Simulation summary

## orthorhombic Mg₅TiAl₂ in C222
DFT-LDA results
magnetization M: 0.05 μ_B/atom

## orthorhombic LiMgGaO₃ in Imm2, in the LiMgInO₃ lattice
r2SCAN meta-GGA results
average nearest-neighbor distance: 2.087 Å
mean bond length between the Ga site and its 6 nearest neighbours: 2.089 Å

## tetragonal Li₂CdBr₄ in P-42m
PBEsol+U+D3(BJ)-ATM results
static dielectric constant: 5.6

## orthorhombic GaAl₃AsSb₃ in Amm2, pressure: 2 GPa
HSE06 hybrid DFT results
cell volume per atom: 26.8 Å3/atom

## tetragonal CoRuAu₂ in I-4m2, in the RuRhAu₂ lattice
OFR2 results
average DOS within approximately ±0.2 eV of the Fermi level: 0.905 states/eV per atom
mean Fermi speed: 2.953 10⁵ m/s
spin polarization near the Fermi level: -46.10 %
largest local magnetic moment (spin contribution): 2.025 μB

## trigonal Be₃Hg₂ZnS₆ in P3m1
MS0 results
theoretical bandgap energy: 0.64 eV

## MgHf2N in C2/m
PET-OMAD-S (machine-learned potential) results
ω_max(Γ) of the simulation cell: 522.9 cm^-1

## monoclinic NbMoSi₄ in C2/m
r2SCAN meta-GGA results
EPC constant λ: 0.272
conduction-electron mean free path at 300 K: 10.54 nm

## monoclinic Pb₂CdS₂Te in Cm
r2SCAN meta-GGA results
a-axis length: 7.341 Å
unit-cell edge length b: 4.239 Å
unit-cell edge length c: 10.41 Å
mass density: 7.370 g/cm^3
average nearest-neighbor distance: 2.921 Å
average distance between S and its 6 nearest neighbours: 2.950 Å

## tetragonal LiCdPS₄ in I-4
DFT (PBEsol) results
formation energy: -0.64 eV per atom

## trigonal RbScGeCl₆ in P312
HSE06 hybrid DFT results
theoretical bandgap energy: 4.45 eV

## orthorhombic Cd₃SSeTe in Imm2, in the Hg₃SSeTe lattice
HSE06 hybrid DFT results
theoretical smallest direct gap: 1.353 eV

## tetragonal TaNb₂Mo₅ in I4/mmm
LDA+SOC results
remark: doubtful: it includes the strain energy of another functional's geometry
formation energy: -0.10 eV per atom

## tetragonal LaIrGe₂Si in I4mm
MS0 results
average DOS within approximately ±0.2 eV of the Fermi level: 0.315 states/eV per atom

## tetragonal IrWO₄ in I4₁md
SOGGA results
magnetization M: 0.00 μ_B/atom

## In5P2As2Sb in I-4m2
B3LYP results
theoretical bandgap energy: 0.63 eV

## BaCaHgF6 in Imm2
DFT (PBEsol) results
electron effective mass: 0.71 m_0

## MgCdHg3Se5 in R3m
HISS results
theoretical smallest direct gap: 0.860 eV

## orthorhombic hafnium oxide in Pca2₁, ε_biax = +2% in the (100) plane
DD-RSH-CAM results
theoretical smallest direct gap: 7.247 eV
experiment: unstrained HfO2 (monoclinic, P21/c): smallest direct gap = 5.61 eV (powder, 300 K, diffuse reflectance)

## tetragonal Au₂ZnGeTe₄ in I-42m
HSE06 hybrid DFT results
cell volume per atom: 30.1 Å3/atom

## tetragonal Zr₂Ti₃WC₆ in P4/mmm
DFT (PBEsol) results
remark: without LO-TO splitting
maximum zone-center phonon frequency (no LO-TO splitting): 695 cm^-1

## tetragonal CaZnGa₂Al in I-4m2, ε_biax = +1.5% in the (001) plane
DFT (PBEsol) results
wavenumber of the lowest-lying optical phonon at the Brillouin zone centre (negative if imaginary): 76.65 cm^-1

## tetragonal Na₂K₂SSe in P4mm
DFT (PBEsol) results
remark: doubtful; without LO-TO splitting
maximum zone-center phonon frequency (no LO-TO splitting): 236 cm^-1

## NbRhAl2 in P4/mmm
DFT (PBEsol) results
bulk modulus K: 177 GPa

## orthorhombic IST in Immm, in the Sc₃SbTe₂ lattice
PET-OMAD-S (machine-learned potential) results
remark: without LO-TO splitting
maximum zone-center phonon frequency (no LO-TO splitting): 177 cm^-1

## rhombohedral Cu₅Ge in R32, (0001) in-plane biaxial strain of +2.4%, no out-of-plane cell relaxation
HSE06 hybrid DFT results
wavenumber of the lowest-lying optical phonon at the Brillouin zone centre (negative if imaginary): 92.56 cm^-1

## Sc2HfNbO in P4/mmm
CHGNet 0.3.0 (machine-learned potential) results
Voigt–Reuss–Hill shear modulus: 23.30 GPa
E_VRH: 65.00 GPa
C11: 139.4 GPa
C12: 82.99 GPa
C13: 95.82 GPa
C33: 106.3 GPa

## tetragonal Pb₂GeSSe₂ in I4mm
r2SCAN meta-GGA results
cell volume per atom: 27.5 Å3/atom

## cubic Cs₂RbIrH₆ in Fm-3m
r2SCAN meta-GGA results
a-axis length: 8.945 Å
mass density: 5.100 g/cm^3
average nearest-neighbor distance: 2.099 Å
average distance between Cs and its 12 nearest neighbours: 3.211 Å

## Fe3Pt2Ni in P4/mmm
HSE06 hybrid DFT results
theoretical bandgap energy: 0.00 eV

## tetragonal MgPtIn in I4mm
DFT (PBEsol) results
C13: 84.44 GPa
C33: 158.8 GPa
C44: 68.61 GPa
Drude ħω_p (rms average over x, y and z): 6.023 eV
in-plane Drude plasma frequency: 6.263 eV
ħω_p,c: 5.512 eV

## tetragonal Ba₂PbSrO₄ in P4/mmm
WC results
remark: doubtful: it includes the strain energy of another functional's geometry
Ba₃SrO₄–Pb₃SrO₄ mixing energy (Pm-3m endmembers as reference): -17.20 meV/atom